{"formula": "MoSi6W2", "sg": "No. 12", "case": "-0.5% biaxial strain in the (010) plane", "xc": "r2SCAN meta-GGA", "a-axis lattice constant [Å]": 8.401, "cell length b [Å]": 3.214, "cell parameter along the c axis [Å]": 9.583, "D_calc [g/cc]": 8.772, "nearest-neighbor distance averaged over all atoms [Å]": 2.577, "shortest bond length from Si to its first coordination sphere [Å]": 2.564}
{"formula": "CuRbTe", "sg": "No. 129", "case": "+1% biaxial strain in the (001) plane", "xc": "DFT (PBE)", "a-axis lattice constant [Å]": 4.769, "cell parameter along the c axis [Å]": 8.066, "D_calc [g/cc]": 5.007, "nearest-neighbor distance averaged over all atoms [Å]": 3.031, "shortest bond length from Cu to its first coordination sphere [Å]": 2.764, "maximum distance from Cu to its first-shell neighbors [Å]": 2.764}
{"formula": "Bi-IV", "case": "+0.8% biaxial strain in the (001) plane", "xc": "DFT (PBEsol)", "a-axis lattice constant [Å]": 11.43, "cell length b [Å]": 6.717, "cell parameter along the c axis [Å]": 6.495, "D_calc [g/cc]": 11.13, "nearest-neighbor distance averaged over all atoms [Å]": 3.296, "shortest bond length from Bi to its first coordination sphere [Å]": 3.259, "measured": "Bi (Cmce): a = 4.53, c = 4.87 Å (film, 1 layer, 295 K, STM, on the paper's own axes); unstrained Bi (native bismuth, R-3m): density 9.8 g/cm³"}
{"formula": "K2TlIn", "sg": "F-43m", "xc": "DFT (PBE)", "a-axis lattice constant [Å]": 8.197, "D_calc [g/cc]": 4.792, "nearest-neighbor distance averaged over all atoms [Å]": 3.550, "shortest bond length from K to its first coordination sphere [Å]": 3.550, "maximum distance from K to its first-shell neighbors [Å]": 3.550}
{"formula": "MoN", "sg": "No. 194", "case": "+2% biaxial strain in the (0001) plane", "xc": "DFT (PBEsol)", "a-axis lattice constant [Å]": 2.886, "cell parameter along the c axis [Å]": 11.18, "D_calc [g/cc]": 9.060, "nearest-neighbor distance averaged over all atoms [Å]": 2.161, "shortest bond length from Mo to its first coordination sphere [Å]": 2.147, "maximum distance from Mo to its first-shell neighbors [Å]": 2.202, "measured": "unstrained MoN (phase not stated): density 9.18 g/cm³"}
{"formula": "InS3Tl", "sg": "No. 160", "xc": "PBE+D3(BJ)", "a-axis lattice constant [Å]": 3.879, "cell parameter along the c axis [Å]": 25.86, "D_calc [g/cc]": 6.141, "nearest-neighbor distance averaged over all atoms [Å]": 2.619, "shortest bond length from Tl to its first coordination sphere [Å]": 2.591, "maximum distance from Tl to its first-shell neighbors [Å]": 2.924}
{"formula": "O3W", "sg": "No. 129", "case": "+1.6% biaxial strain in the (001) plane", "xc": "DFT-LDA", "a-axis lattice constant [Å]": 5.390, "cell parameter along the c axis [Å]": 3.834, "D_calc [g/cc]": 6.912, "nearest-neighbor distance averaged over all atoms [Å]": 1.849, "shortest bond length from W to its first coordination sphere [Å]": 1.786, "maximum distance from W to its first-shell neighbors [Å]": 2.048, "measured": "unstrained O3W (monoclinic, P21/c): density 7.2 g/cm³; unstrained O3W (α (tetragonal), P4/nmm): a = 5.25, c = 3.915 Å (phase stable 720 to 900 C)"}
{"formula": "luzonite-type As4GaIn3", "sg": "No. 215", "xc": "DFT (PBEsol)", "a-axis lattice constant [Å]": 5.985, "D_calc [g/cc]": 5.530, "nearest-neighbor distance averaged over all atoms [Å]": 2.539}
{"formula": "AsIn5P4", "sg": "No. 82", "case": "at 2 GPa", "xc": "DFT (PBE)", "a-axis lattice constant [Å]": 9.371, "cell parameter along the c axis [Å]": 5.928, "D_calc [g/cc]": 4.931, "nearest-neighbor distance averaged over all atoms [Å]": 2.557, "shortest bond length from In to its first coordination sphere [Å]": 2.549, "maximum distance from In to its first-shell neighbors [Å]": 2.627}
{"formula": "alpha-IrNa2O3", "case": "+0.75% uniaxial strain along [100]", "xc": "DFT (PBE)", "a-axis lattice constant [Å]": 5.581, "cell length b [Å]": 9.545, "cell parameter along the c axis [Å]": 5.635, "D_calc [g/cc]": 6.722, "nearest-neighbor distance averaged over all atoms [Å]": 2.142, "shortest bond length from Ir to its first coordination sphere [Å]": 2.057, "measured": "IrNa2O3 (C2/m): a = 5.43, b = 9.4, c = 5.61 Å (single crystal, single-crystal XRD, on the paper's own axes)"}
{"formula": "Ag6InZn", "sg": "No. 123", "xc": "DFT (PBE)", "a-axis lattice constant [Å]": 4.174, "cell parameter along the c axis [Å]": 8.283, "D_calc [g/cc]": 9.523, "nearest-neighbor distance averaged over all atoms [Å]": 2.896, "shortest bond length from In to its first coordination sphere [Å]": 2.951, "maximum distance from In to its first-shell neighbors [Å]": 3.004}
{"formula": "CHfN4Zr4", "sg": "No. 160", "case": "-1.5% biaxial strain in the (0001) plane", "xc": "DFT (PBE)", "a-axis lattice constant [Å]": 3.213, "cell parameter along the c axis [Å]": 40.34, "D_calc [g/cc]": 8.447, "nearest-neighbor distance averaged over all atoms [Å]": 2.271, "shortest bond length from Hf to its first coordination sphere [Å]": 2.245, "maximum distance from Hf to its first-shell neighbors [Å]": 2.249}